LAK gives tetragonal BeSeO₄ [I4̄, no. 82] (remark: without LO-TO splitting) a highest-frequency Γ mode without LO–TO splitting of 893 cm⁻¹. DFT (PBEsol) predicts that cubic TiSiO₄ [F4̄3m, no. 216] (at 4 GPa) (remark: without LO-TO splitting) has a highest-frequency Γ mode without LO–TO splitting of 1122 cm⁻¹. PET-OMAD-S (machine-learned potential) gives trigonal CdHg₃S₂Se₂ [P3m1, no. 156] (remark: without LO-TO splitting) a highest-frequency Γ mode without LO–TO splitting of 266 cm⁻¹. PET-MAD-S 1.6 (machine-learned potential) gives trigonal Nb₂Mo₂CP₃ [P3m1, no. 156] (remark: without LO-TO splitting) a highest-frequency Γ mode without LO–TO splitting of 514 cm⁻¹. GFN1-xTB (tight binding) predicts that orthorhombic tungsten molybdenum vanadium selenide WMo₂VSe₈ [Pmm2, no. 25] (remark: doubtful: it relaxed to a cell whose proportions differ from the given one's by over 8%; without LO-TO splitting) has a highest-frequency Γ mode without LO–TO splitting of 292 cm⁻¹. MACE-MPA-0 (machine-learned potential) predicts that orthorhombic TaOTe [Cmmm, no. 65] (remark: without LO-TO splitting) has a highest-frequency Γ mode without LO–TO splitting of 544 cm⁻¹. SCAN predicts that B3 AlSb (+1% biaxial strain in the (001) plane) (remark: without LO-TO splitting) has a highest-frequency Γ mode without LO–TO splitting of 316 cm⁻¹. Experiment gives unstrained AlSb (F-43m) a highest zone-centre phonon of 319 cm⁻¹ (infrared reststrahlen reflectivity). SevenNet-l3i5+D3(BJ) (machine-learned potential) predicts that gray As [R-3m] (+1.2% uniaxial strain along [1-100]) (remark: without LO-TO splitting) has a highest-frequency Γ mode without LO–TO splitting of 232 cm⁻¹. As measured, unstrained As (R-3m) has a highest zone-centre phonon of 255.7 cm⁻¹ (single crystal, Raman scattering at room temperature).